When Hg$_3$Zr in No. 221 is calculated with LDA, the theoretical band gap is 0.0 eV. Measurements on it find a band gap of 0 eV (a metal, no gap).
When TiCuAl4 in I4/mmm is calculated with PBE, the theoretical band gap is 0.0 eV.
When macedonite (O$_3$PbTi) (at 10 GPa) is calculated with HSE06, the theoretical band gap is 2.7 eV.
When L12 AgPt$_3$ is calculated with optB88-vdW, the theoretical band gap is 0.0 eV.
When zinc-blende InP in F-43m is calculated with HSE06, the theoretical band gap is 1.3 eV. When InP (F-43m) is measured, the band gap is 1.35 eV (cubic (-43m)).
When AlGaSb$_2$ in No. 115 (+2.4% biaxial strain in the (001) plane) is calculated with r2SCAN, the theoretical band gap is 0.5 eV.
We ran r2SCAN on AlB2P3 in I-4m2 and found that its theoretical band gap is 0.9 eV.
We ran HSE06@PBE on zinc-blende CdS in F-43m (+3% biaxial strain in the (001) plane) and found that its theoretical band gap is 1.9 eV. Experiment gives unstrained CdS (cubic, F-43m) a band gap of 2.41 eV.
We ran r2SCAN on CsCl-type AlRu (+4.5% shear strain between [110] and [001]) and found that its theoretical band gap is 0.0 eV. When unstrained AlRu (Pm-3m) is measured, the band gap is 0 eV (metallic, no gap).
We ran GW (G0W0@PBE) on AlBNP in No. 156 (+2.4% biaxial strain in the (0001) plane) and found that its theoretical band gap is 2.3 eV.
When A15 Nb$_3$Sn in No. 223 is calculated with MS2, the theoretical band gap is 0.0 eV. In the lab, Nb3Sn (Pm-3n) shows a band gap of 0 eV (A15, a metal, no gap).
We ran HSE06+D3(BJ) on BeZnSeTe in P3m1 (-1.5% biaxial strain in the (0001) plane, other dimensions held) and found that its theoretical band gap is 2.5 eV.
We ran HSE06@PBE on 2H-SiC in P63mc (+4.5% biaxial strain in the (10-10) plane, other dimensions held) and found that its theoretical band gap is 3.0 eV. As measured, unstrained SiC (2H, P63mc) has a band gap of 3.3 eV.
When alpha-GaN (+0.8% biaxial strain in the (11-20) plane) is calculated with HSE06@PBE, the theoretical band gap is 3.0 eV. Experiment gives unstrained GaN (wurtzite, P63mc) a band gap of 3.4 eV (at Γ).
We ran PBEsol on B2AsSb in R3m and found that its theoretical band gap is 0.6 eV.
We ran PBE0@PBE on 2H-SnS2 in P-3m1 and found that its theoretical band gap is 2.7 eV. In experiments on SnS2 (P-3m1), the band gap is 2.22 eV (CdI2 type, single crystal, 300 K, indirect, allowed transitions, optical absorption).